## Cs2TeO3 (space group P-3, #147)
r2SCAN+rVV10 results
formation energy per atom: -1.67 eV per atom

## CaRhAs (space group Pnma, #62)
r2SCAN, for the best-conducting or the mean polarisation results
energy ħω_pl of the lowest plasma resonance (highest-conductivity or mean polarisation): 15.13 eV

## TiWO2F6 (space group Amm2)
DFT-HSE06 results
calculated smallest direct band-gap energy E_g,dir: 4.36 eV

## Ti5Si3O (space group P6_3/mcm, #193)
DFT-r2SCAN results
average volume per atom: 13.5 A^3/atom

## BiNbO4 (space group Cmc2_1, #36)
DFT-HSE06 results
average volume per atom: 14.0 A^3/atom
measured: BiNbO4 (P-1): volume 13.55 Å³/atom (diffraction)

## TaNbH6As4O18 (space group P1, #1)
DFT-r2SCAN results
average volume per atom: 11.6 A^3/atom

## high-temperature monoclinic BiPO4
DFT-HSE06 results
calculated energy gap: 5.29 eV
measured: optical gap 4.2 eV (from a Tauc plot for an indirect gap, at an unstated temperature, by diffuse reflectance, on a powder)

## MoTc3Al2B4 (space group Amm2)
DFT-HSE06 results
calculated energy gap: 0.00 eV

## BaGa2As2O7 (space group R-3)
DFT-HSE06 results
calculated smallest direct band-gap energy E_g,dir: 5.59 eV

## ScOCl (space group P4/nmm)
DFT-r2SCAN results
highest Γ-point phonon frequency without LO–TO splitting: 625 cm⁻¹
wavenumber of the most intense Raman band in the 120–400 cm⁻¹ region: 204 cm⁻¹
absolute Raman efficiency of the dominant line in the 120–400 cm⁻¹ window: 184.6 10⁻⁹ per cm and steradian
total Raman scattering efficiency in the 120–400 cm⁻¹ range (excluding LO modes): 320.7 10⁻⁹ per cm and steradian
peak area of the strongest Raman mode in the 120–400 cm⁻¹ region normalized to the area of the entire spectrum: 47 %

## Pb3Bi2O3 (space group P2_1/m, #11), species: O2
rev-vdW-DF2 results
energy released on O2 uptake: 4.40 eV per molecule
O2 uptake by weight in the first reaction step: 4.4 %

## Mn2Rh4SnSb (space group R-3m, #166)
DFT-r2SCAN results
average volume per atom: 15.4 A^3/atom

## InCl (space group Cmcm)
r2SCAN+rVV10 results
density: 4.44 g/cc
energy above the lowest-energy combination of other phases: 7 meV per atom
energy of cohesion: 2.98 eV per atom
measured: density 4.18 g/cm³ (red, 298 K); InCl (P213): cohesive energy 2.95 eV per atom

## Bi2ZnO3Cl2 (space group Pnma, #62)
r2SCAN+D4 results
frequency of the lowest-lying optic mode at the zone centre: -45 cm⁻¹
highest Γ-point phonon frequency including LO–TO splitting: 736 cm⁻¹

## ZnPt(CN)4 (space group I-4m2, #119)
DFT-r2SCAN results
ε_∞: 2.94
frequency of the lowest-lying optic mode at the zone centre: 68 cm⁻¹
highest Γ-point phonon frequency including LO–TO splitting: 2281 cm⁻¹

## YCu2Al (space group Fm-3m)
r2SCAN, for the best-conducting or the mean polarisation results
remark: above a zero of ε1 at 2.07 eV that is too damped to count
energy ħω_pl of the lowest plasma resonance (highest-conductivity or mean polarisation): 13.93 eV